DFT results

| Crystal | Symmetry | Case | Theory | Remark | Highest-frequency Γ mode without LO–TO splitting [cm-1] | experiment |
|---|---|---|---|---|---|---|
| H4GeNCl3 | R3 | at 2 GPa | MACE-MPA-0+D3(BJ) (machine-learned potential) | without LO-TO splitting | 3307 | - |
| Cr2LaSi2C | #123 | ε = +1% along [001], all other strain components zero | GGA-PBEsol | without LO-TO splitting | 551 | - |
| tetragonal platinum monoxide | - | - | GGA-PBEsol | without LO-TO splitting | 639 | highest zone-centre phonon 657 cm⁻¹ (B1g, highest of Raman-active modes only, Raman scattering) |
| ferroelectric sodium nitrite | - | pressure: 10 GPa | PBEsol+D3 | without LO-TO splitting | 1362 | NaNO2 (Imm2) at ambient pressure: highest zone-centre phonon 1327 cm⁻¹ (powder, Raman) |